Simulation summary

compound  space group  system  expt.  method  atomic volume [Å³/atom]
HgPbTe2  P4/mmm  -  -  vdW-DF2  37.0
WZrC2  No. 25  -3% [001] uniaxial strain  -  DFT-LDA  11.3
BAl3N4  P3m1  -  -  CHGNet 0.3.0 (machine-learned potential)  9.5
β-NaS  -  -0.5% [0001] uniaxial strain  unstrained NaS (R-3m): volume = 26.23 Å³/atom (diffraction)  CHGNet 0.3.0 (machine-learned potential)  23.1